At the r²SCAN level, CaZnSiO4·H2O (Cc) shows a volume of 10.7 Å³ per atom. Experiment gives it a volume of 10.56 Å³/atom (diffraction).

At the r2SCAN+rVV10 level, Cu2MgSiTe3S (Cm) shows a volume of 24.9 Å³ per atom.

According to r²SCAN, Li4Al3Si3O12Cl (P-43n) has a volume of 13.0 Å³ per atom.

At the r²SCAN level, Ce₃AgSiS₇ (P6₃, hexagonal) shows a volume of 22.6 Å³ per atom.

At the r2SCAN+rVV10 level, GaAlSbAs (R3m, rhombohedral) shows a volume of 25.8 Å³ per atom.

According to r²SCAN, Ag₂CrO₂ (P-3m1, trigonal) has a volume of 13.0 Å³ per atom.

At the r2SCAN+rVV10 level, KSbS₂ (C2/c, monoclinic) shows a volume of 28.6 Å³ per atom.

At the r2SCAN+U level, Sc2V2O7 (Fd-3m) shows a volume of 10.3 Å³ per atom.

According to r²SCAN, monoclinic Na₂CO₃ has a volume of 11.2 Å³ per atom. Measurements on Na2CO3 (C2/m) find a volume of 11.56 Å³/atom (295 K, diffraction).

According to r2SCAN+rVV10, Cu₂HgSnTe₃S (Cm, monoclinic) has a volume of 27.4 Å³ per atom.

At the r²SCAN level, Ba₂SiO₄ (Pnma, orthorhombic) shows a volume of 18.7 Å³ per atom. In experiments on it, the volume is 15.84 Å³/atom (diffraction).

At the r²SCAN level, CaCuO₂ (Cmcm, orthorhombic) shows a volume of 12.5 Å³ per atom.

At the r²SCAN level, Sr₈Mn₂FeN₈ (C2/m, monoclinic) shows a volume of 18.9 Å³ per atom.

According to r²SCAN, MgTa2O6 (P321) has a volume of 11.0 Å³ per atom. In the lab, MgTa2O6 (P42/mnm) shows a volume of 11.38 Å³/atom (diffraction).

According to r2SCAN+rVV10, Ba2CdAs2 (Cmc21) has a volume of 32.2 Å³ per atom. As measured, it has a volume of 32.18 Å³/atom (150 K, diffraction).

At the r²SCAN level, Ba₂MoO₅ (Pna2₁, orthorhombic) shows a volume of 15.5 Å³ per atom.